Computed values

Crystal, Space group, Case, experimental value, Method, Remark, Result
Bi2Sb2S3Te3, -, "Br_S defect (next to 3 Sb) in a sheet, 1 of 6 replaced", -, PBEsol, doubtful, net magnetic moment of the simulation cell (spin only) 0.284 μB; largest atomic spin magnetic moment 0.019 μB
Si3N4, -, "(0001) film, about 7 Å thick, with Sb for the outermost N", -, HSE06@PBE, -, calculated bandgap 2.26 eV
AlIn2As2Sb (11-20) surface, P3m1, film thickness 8.6 Å, -, PBE, -, CBM depth below vacuum 3.89 eV
SbSBr, Pnma, "As_S defect, 1 of 8 replaced", undoped SbSBr (Pnma): band gap = 2.2 eV, PBE+D3, "doubtful: the moment doesn't fit the electron count, so bands are partly filled on this k-mesh", calculated widest DOS gap near the Fermi level E_F 1.052 eV; calculated HOMO-LUMO gap 0.000 eV